According to PET-OMat-S+D3(BJ) (machine-learned potential), wurtzite ZnS in P6₃mc (-3% (112̄0) biaxial strain, out-of-plane dimension fixed) has a ΔE vs. the undeformed cell of 20.76 meV atom⁻¹ and an average in-plane stress (tensile positive) of -6.049 GPa.
At the PET-OMat-S (machine-learned potential) level, β-tin Si shows a volume of 15.3 Å^3/atom. As measured, Si (Fd-3m) has a volume of 20.02 Å³/atom (diffraction).
At the PBEsol0 level, rock-salt SrSe in Fm3̄m shows a calculated energy band gap of 4.03 eV. Experimentally, it has a band gap of 3.81 eV (NaCl type, single crystal, 2 K, indirect, X conduction band to Gamma valence band).
According to PBEsol, A15 Mo₃Ge in Pm3̄n has a calculated density of 10.16 g/cm³, an average nearest-neighbor distance of 2.524 Å, an a of 4.902 Å and a mean bond length between the Mo site and its 14 nearest neighbours of 2.849 Å. In the lab, it shows a density of 9.7 g/cm³ (cubic) and a = 4.932 Å (β-W type).
According to vdW-DF-C09, CuAl5 in P4/mmm has a calculated energy band gap of 0.00 eV.
According to PBEsol, B3 ZnO (under an applied pressure of 3 GPa) (remark: doubtful) has a coefficient of linear expansion at 300 K averaged over the three principal axes of 1.990 10⁻⁶/K. Measurements on ZnO (P63mc) at ambient pressure find a linear thermal expansion coefficient of 3 10⁻⁶/K (ceramic, 298 K, 0.5% porosity).
At the PBEsol level, Rb₃NaBr₄ in Pm3̄m shows a polycrystalline shear wave velocity of 1.505 km s⁻¹ and a Debye temperature from elastic constants of 149.4 K.
According to r2SCAN, Zr₂HfCN₂ in I4/mmm has a min. optical phonon freq. at Γ (imag. as negative) of 159.6 cm-1.
According to rSCAN, matlockite-type BaFBr in P4/nmm has a calculated energy band gap of 5.31 eV. Experiment gives it an optical gap of 7.6 eV (excitation spectrum threshold).
According to PBEsol, SiGe in P3̄m1 has a C44 of 42.97 GPa, a polycrystalline Poisson's ratio ν (Hill average) of 0.232, a calculated Vickers hardness (empirical relation) of 8.008 GPa, an aggregate compressional wave velocity VP of 6.214 km s⁻¹, a polycrystalline shear wave velocity of 3.673 km s⁻¹ and a Debye temperature from elastic constants of 437.2 K.
According to PBE, zinc-blende BN ((110) plane strained biaxially by +2%) has an electron effective mass m* of 0.39 m₀.
At the PBEsol level, RbO₃Br in R3m (remark: without LO-TO splitting) shows a maximum zone-center phonon frequency (no LO-TO splitting) of 772 cm-1.